| compound | symmetry | case | method | remark | calculated E$_g$ (direct) [eV] | observed |
|---|---|---|---|---|---|---|
| chlorargyrite (AgCl) | - | P = 1 GPa | r²SCAN+D3(BJ) | - | 3.671 | AgCl (Fm-3m) at ambient pressure: smallest direct gap = 5.15 eV |
| La2MoO6 | R-3 | - | GW (G0W0@PBEsol) | - | 3.997 | La2MoO6 (I-42m): band gap = 3.65 eV (powder, absorption edge from reflection spectrum) |
| ordered In$_{0.5}$Ga$_{0.5}$S$_{0.5}$Se$_{0.5}$ | P$\bar{6}$m2 | - | GW (G0W0@PBE) | - | 1.400 | - |
| InTaCl$_8$ | P2 | with the lattice vectors of LuTaCl$_8$ | HSE03 | - | 3.232 | - |
| RbLuS$_2$ | R$\bar{3}$m | - | r2SCAN | - | 3.518 | - |
| InGaPSb | R3m | - | HSE06 | - | 0.718 | - |
| YI3 | - | sheet, on the lattice of SbI3 | LDA | - | 2.769 | - |
| ε-FeSi | P213 | -3% uniaxial strain along [111] | GW (G0W0@PBE) | doubtful: the gap is so narrow that the bands may be crossed or inverted | 0.131 | unstrained FeSi (cubic FeSi (B20), P213): smallest direct gap = 0.07 eV (single crystal, 7 K, spectroscopic ellipsometry) |
| ordered InTe$_{0.5}$Se$_{0.5}$ | P$\bar{6}$m2 | - | r²SCAN+D3(BJ) | - | 0.402 | - |
| ZrSi$_2$O$_6$ | C222 | - | HSE06 | - | 6.979 | - |
| ordered Mg$_{0.875}$Zn$_{0.125}$S | Cmmm | - | PBEsol | - | 2.022 | - |
| YAlSe$_3$ | R$\bar{3}$c | - | LDA | - | 0.649 | - |